First-principles data

With PBEsol, we obtain for KLiTe2 (space group P63/mmc) (at 1.5 GPa) a lowest optical-branch frequency at the BZ center (negative for an imaginary mode) of -38.05 cm⁻¹.
Calculations on vacancy-ordered double perovskite Rb2TiCl6 with BLYP yield a compression modulus of 12 GPa.
Calculations on GeBiInS4 (space group R3m) with rev-vdW-DF2 yield an atomic volume of 23 Å³/atom.
With PBE, we obtain for a 2D sheet of SnIn2Se4 an E_vac − EF of 5.2 eV.
With r²SCAN, we obtain for B-phase VO2 a mean density of states in a window of roughly ±0.4 eV centred on EF of 0.356 states/eV per atom, a spin polarization P close to the Fermi level of 99.98 % and a max. atomic spin moment ms of 1.227 μ_B.
With PBE, we obtain for La2In (space group P63/mmc) a mean density of states in a window of roughly ±0.2 eV centred on EF of 1.597 states/eV per atom.
Calculations on TiNiAl4 (space group Amm2) (+3% shear strain between [100] and [001]) with PBEsol yield a mean density of states in a window of roughly ±0.2 eV centred on EF of 0.541 states/eV per atom, a strain energy Es of 3.776 meV/atom and a shear stress component of 2.805 GPa.
With PBE, we obtain for Pt5SnPb (space group P4/mmm) a calculated density of 16.58 g/cc, a mean nearest-neighbour (NN) spacing of 2.832 Å, a unit-cell edge length a of 4.056 Å, a c lattice constant of 7.921 Å and a mean Sn-site bond distance (CN = 12) of 2.850 Å.
Calculations on olivine FePO4 (space group Pnma) with r²SCAN (remark: not the ground state) yield a formation energy per atom of -2.1 eV atom⁻¹. In the lab, it shows a formation enthalpy of -2.165 eV/atom (heterosite).
Calculations on Ta2Nb3VN6 (space group P3m1) (P3m1 order with 0% unlike pairs) with BLYP (remark: doubtful: it includes the strain energy of another functional's geometry) yield an energy measured from that of the P3m1 ordering with an unlike-pair fraction of 10% of 1.551 meV/atom.
With PBE, we obtain for MgZrTa2O8 (space group Cm) (+1% biaxial strain in the (001) plane) a unit-cell edge length a of 16.08 Å, a b lattice parameter of 3.776 Å, a c lattice constant of 5.223 Å, a calculated density of 6.348 g/cc, a mean nearest-neighbour (NN) spacing of 1.958 Å and a smallest first-neighbour distance of magnesium of 2.060 Å.
Calculations on TaNb (space group P4/nmm) (-2% biaxial strain in the (001) plane) with PET-OMAD-S (machine-learned potential) yield a strain energy Es of 6.470 meV/atom and an avg. in-plane stress (+ = tension) of -3.271 GPa.
Calculations on HfTi3Si2Ge2 (space group Pm) (-2.25% biaxial strain in the (001) plane, other dimensions held) with PBEsol yield a calculated energy band gap of 0.0 eV.
Calculations on WMoN2 (space group Imm2) (-1% uniaxial strain along [100]) with r²SCAN (remark: doubtful: the average over energy may be far from the value at the Fermi level itself, and can even change the other way) yield a mean density of states in a window of roughly ±0.2 eV centred on EF of 0.417 states/eV per atom.
Calculations on NbWS3Se (space group P3m1) with PBE+D3(BJ) yield a formation energy per atom of -1.0 eV atom⁻¹.
Calculations on LaScCr2O6 (space group R3) (at 5 GPa) with r²SCAN (remark: doubtful) yield an electron effective mass of 1.17 m0.
With SevenNet-0 (machine-learned potential), we obtain for GaB3As2Sb2 (space group P3m1) an isotropic shear modulus μ (Hill approximation) of 34.72 GPa, an isotropic Young's modulus in the Voigt–Reuss–Hill (VRH) scheme of 92.78 GPa, a second-order elastic constant C11 of 150.7 GPa, a second-order elastic constant C12 of 74.43 GPa, a second-order elastic constant C13 of 56.75 GPa and a second-order elastic constant C33 of 171.5 GPa.
Calculations on Cd2SSe (space group P-4m2) (+4.5% biaxial strain in the (001) plane, other dimensions held) with PET-OMat-S (machine-learned potential) (remark: without LO-TO splitting) yield a highest phonon wavenumber at q = 0 (without LO–TO splitting) of 202 cm⁻¹.
With PBE+D3(BJ), we obtain for ScB2Sb3 (space group P-6m2) a mean density of states in a window of roughly ±0.4 eV centred on EF of 0.495 states/eV per atom.
With GFN1-xTB (tight binding), we obtain for Ti (space group Im-3m) an atomic volume of 18 Å³/atom. Experiment gives Ti (Im-3m) a volume of 17.68 Å³/atom (298 K, diffraction).
With SevenNet-l3i5 (machine-learned potential), we obtain for Sr3Si2Sb4 (space group C2/c) a compression modulus of 30 GPa.
Calculations on TiC2O6 (space group C222) with PBE yield a reciprocal of the direction-averaged inverse hole effective mass of 2.203 m0.
With PBEsol, we obtain for BiIn3O6 (space group R3) an electron effective mass of 0.79 m0.
With PBEsol, we obtain for B2Te5 (space group I4/m) (remark: doubtful) a static dielectric constant of 25.